cubic AsGa / MACE-MPA-0 (machine-learned potential) / volume per atom 24 Å^3/atom [experiment: volume = 22.59 Å³/atom (diffraction)]
tantalum niobium silicide Ta2NbSi6 [C222, No. 21], P = 2.5 GPa / SevenNet-l3i5 (machine-learned potential) / volume per atom 15 Å^3/atom